{"compound": "GeSb2Te4", "space_group": "R3m", "system": "+0.75% shear strain between [1-100] and [0001]", "method": "rVV10", "energy difference ΔE with respect to the unstrained lattice [meV per atom]": 0.062, "shear component of the stress tensor [GPa]": 0.081}
{"compound": "Cd4SSeTe2", "space_group": "#160", "method": "r2SCAN", "remark": "doubtful", "c-axis phonon thermal conductivity κ_ph at T = 300 K [W m-1 K-1]": 2.887}
{"compound": "LiMnSb", "space_group": "P4/nmm", "method": "PBEsol", "remark": "not the ground state", "magnetic moment [μB per atom]": 1.3}
{"compound": "Sc6CoNi3Zn2", "space_group": "I4mm", "system": "+1.6% biaxial strain in the (001) plane", "method": "r2SCAN", "perpendicular strain ε_⊥ along the (001) normal [%]": -1.285}
{"compound": "Al3In3PN5", "space_group": "#156", "method": "MACE-MPA-0 (machine-learned potential)", "shear modulus (VRH average) [GPa]": 52.68, "polycrystalline Young's modulus (Hill) [GPa]": 138.9, "elastic stiffness coefficient c11 [GPa]": 185.8, "elastic stiffness coefficient c12 [GPa]": 74.69, "elastic stiffness coefficient c13 [GPa]": 99.52, "elastic stiffness coefficient c33 [GPa]": 253.9}
{"compound": "AlGa2P2Sb", "space_group": "#8", "method": "PBEsol", "volume [Å^3/atom]": 23}
{"compound": "PtTe", "space_group": "R-3m", "system": "-1.2% uniaxial strain along [1-100]", "method": "HSE06+D3(BJ)", "volume [Å^3/atom]": 21, "measured": "unstrained PtTe (R-3m): volume 22.65 Å³/atom (diffraction)"}
{"compound": "Zn2Ta3Zr", "space_group": "#42", "method": "r2SCAN", "density of states N(E) averaged over approximately E_F ± 0.2 eV [states/eV per atom]": 0.767, "free-carrier plasma energy averaged over all directions [eV]": 3.529, "orientationally averaged ρλ figure of merit [10⁻¹⁶ Ω m²]": 12.73}
{"compound": "HfSn2PtS8", "space_group": "C2/m", "system": "+3% biaxial strain in the (100) plane, other dimensions held", "method": "HSE06", "calculated energy band gap [eV]": 1.6}
{"compound": "Ti2W2Te5Se3", "space_group": "#6", "method": "BEEF-vdW", "density of states N(E) averaged over approximately E_F ± 0.4 eV [states/eV per atom]": 0.458}
{"compound": "Cs2SrMg2S4", "space_group": "C2/m", "method": "TASK", "calculated energy band gap [eV]": 4.9}
{"compound": "Sn3Cu2Sc3", "space_group": "#189", "method": "HSE06", "calculated energy band gap [eV]": 0.0}